As measured, Fe3Sn (P63/mmc) has a = 5.462, c = 4.349 Å (powder XRD). D019 Fe$_3$Sn was studied in DFT-PBE, where its density equals 8.529 g/cm³, its mean distance to the nearest neighbour equals 2.537 Å, its lattice constant a equals 5.467 Å, its lattice constant c equals 4.307 Å and its mean distance from the Fe site to its 12 nearest neighbours equals 2.689 Å. Within DFT (LDA), ScGe$_2$SbSe$_5$ (No. 156) is found to have a hole mass (harmonic mean over directions) of 0.594 m_e, a shear modulus (Hill average) of 33.80 GPa, a Young's modulus (Hill average) of 83.78 GPa, an elastic constant C11 of 110.8 GPa and an elastic constant C12 of 30.39 GPa. As measured, unstrained Zr (hcp, P63/mmc) has a = 3.23, c = 5.133 Å (298 K). As measured, unstrained Zr (hexagonal, P63/mmc) has a density of 6.51 g/cm³ (298 K). hexagonal close-packed Zr (-0.5% uniaxial strain along [0001]) was studied in DFT-PBE, where its lattice constant a equals 3.236 Å, its lattice constant c equals 5.153 Å, its density equals 6.482 g/cm³, its mean distance to the nearest neighbour equals 3.183 Å, its shortest distance from Zr to its first shell of neighbours equals 3.183 Å and its longest distance from Zr to its first shell of neighbours equals 3.236 Å. Within DFT (LDA), Ba2ZrTiO6 (Amm2) (-1% uniaxial strain along [100]) is found to have a hole mass (harmonic mean over directions) of 1.360 m_e. MnIr$_3$ (No. 63) (-1% biaxial strain in the (001) plane) was studied in DFT-PBEsol, where its longest distance from Ir to its first shell of neighbours equals 2.704 Å and its strain normal to the (001) plane equals 0.610 %. Within DFT-PBE, Ge3Si5C4 (P3m1) (at 3 GPa) (remark: doubtful: the k-mesh, or the interpolation on it, may be too coarse) is found to have a change in volume of -3.059 %. Within DFT-PBEsol, Cd$_3$HgTe$_4$ (No. 156) is found to have an energy of formation of -0.3 eV/atom. Within LAK, HfWO$_4$ (No. 123) is found to have a volume of 10 Å³/atom. Hf4TaC5 (I4/mmm) was studied in DFT-PBE, where its density of states within about 0.2 eV of the Fermi level equals 0.189 states/eV per atom. Within SevenNet-0 (machine-learned potential), W$_3$MoO$_{12}$ (No. 123) (+0.5% biaxial strain in the (001) plane) is found to have an energy relative to the unstrained cell of 1.317 meV/atom and a mean in-plane stress, positive in tension of 2.898 GPa. Within DFT (LDA), CuAlSiSe$_4$ (No. 39) (remark: doubtful: it includes the strain energy of another functional's geometry) is found to have an energy of formation of -0.4 eV/atom. Ga$_4$Al$_2$Sb$_2$PN$_3$ (No. 6) was studied in DFT-PBEsol, where its lattice constant a equals 6.995 Å, its lattice constant b equals 3.335 Å, its lattice constant c equals 9.370 Å, its density equals 4.940 g/cm³, its mean distance to the nearest neighbour equals 2.080 Å and its β of the conventional cell equals 92.92 °. Within DFT-PBEsol, SrHg$_2$CO (No. 156) is found to have an energy of formation of -0.1 eV/atom. ZrTiS$_4$ (No. 125) (started as P4/nbm) was studied in DFT-PBE, where its lattice constant a equals 6.297 Å, its lattice constant c equals 6.000 Å, its density equals 3.732 g/cm³, its mean distance to the nearest neighbour equals 2.397 Å and its shortest distance from Ti to another atom equals 2.339 Å. A sheet of ZrTe$_5$ was studied in DFT-PBE, where its lattice constant a equals 4.040 Å, its lattice constant b equals 13.79 Å, its mean distance to the nearest neighbour equals 2.898 Å, its height between the outermost atoms equals 5.362 Å, its shortest distance from Zr to its first shell of neighbours equals 2.968 Å and its longest distance from Zr to its first shell of neighbours equals 3.007 Å. In the lab, unstrained MoC (NaCl type, Fm-3m) shows a band gap of 0 eV (a metal, no gap). WC-type MoC (-1% uniaxial strain along [0001]) was studied in DFT-r2SCAN, where its calculated band gap equals 0.0 eV. fluorite MgF2 (Fm-3m) (-2% uniaxial strain along [110]) was studied in DFT-PBE, where its energy relative to the unstrained cell equals 0.474 meV/atom and its uniaxial stress, positive in tension equals -0.665 GPa. When SnO2 (P42/mnm) is measured, the volume is 11.97 Å³/atom (diffraction). SnO$_2$ (No. 154) was studied in MACE-MPA-0+D3(BJ) (machine-learned potential), where its volume equals 16 Å³/atom. Mg$_2$PI (No. 160) was studied in vdW-DF-cx, where its energy of formation equals -0.7 eV/atom. Ta$_3$RuC$_2$ (No. 194) was studied in MACE-MPA-0 (machine-learned potential), where its volume equals 13 Å³/atom. Within DFT-PBEsol, ScGa$_2$AlO$_6$ (No. 146) (on the lattice of ScIn2AlO6) is found to have a mean electron mass of 0.30 m_e. Within DFT-r2SCAN, Nb$_2$CN (No. 123) (+1% biaxial strain in the (001) plane, other dimensions held) (remark: doubtful) is found to have an energy relative to the unstrained cell of 5.142 meV/atom. Within DFT-PBE, Ti3SnS8 (P-4m2) is found to have a density of 3.683 g/cm³, a mean distance to the nearest neighbour of 2.431 Å, a lattice constant a of 4.249 Å, a lattice constant c of 12.96 Å and a mean distance from the Ti site to its 4 nearest neighbours of 2.401 Å. Within PBE+D4, In2AlAsSb2 (Imm2) (at 1.5 GPa) is found to have a calculated band gap of 0.1 eV.